Computed values

[WC] In3P2As (P3m1), -1% (0001) biaxial strain: theoretical band gap = 0.21 eV
[DFT-r2SCAN] FeCo (P21/m) (remark: doubtful): mean Fermi velocity ⟨v_F⟩ = 4.780 10⁵ m/s
[DFT-PBEsol] ZrO2 (Pca21), +1% (001) biaxial strain: lowest zone-center optical phonon frequency (negative if imaginary) = 121.9 1/cm
[DFT-PBEsol] wurtzite InAs (P63mc) (remark: doubtful): Voigt–Reuss–Hill shear modulus = 24.03 GPa, E_Hill = 62.97 GPa, c11 = 89.23 GPa, c12 = 45.22 GPa, c13 = 30.29 GPa, c33 = 108.2 GPa [observed: InAs (F-43m): shear modulus 28 GPa, Young's modulus 74 GPa]
[PBE0@PBE] SnCaO3 (P4mm): theoretical minimum direct band gap = 5.060 eV
[RPBE] Al2PAs (F-43m): volume per atom = 22.7 Å^3/atom
[SCAN] HfTaNb2N4 (P2/m): density of states N(E) averaged over approximately E_F ± 0.2 eV = 0.372 states/eV per atom
[HSE06@PBE] demicheleite-(Cl) (BiSCl) (Pnma), ε_[001] = +3%, uniaxial: theoretical band gap = 2.49 eV [observed: unstrained BiSCl (SbSI type, Pnma): band gap 1.89 eV]
[WC] AgMg5 (R32) (remark: doubtful): density of states N(E) averaged over approximately E_F ± 0.2 eV = 0.293 states/eV per atom
[DFT-PBEsol] Zn5Ca (P6/mmm): volume per atom = 16.8 Å^3/atom
[DFT-PBE] Pb3SiGe4 (P-43m): theoretical band gap = 0.00 eV
[MACE-MPA-0 (machine-learned potential)] chalcopyrite InAgTe2: volume per atom = 35.1 Å^3/atom [observed: volume 33.02 Å³/atom (diffraction)]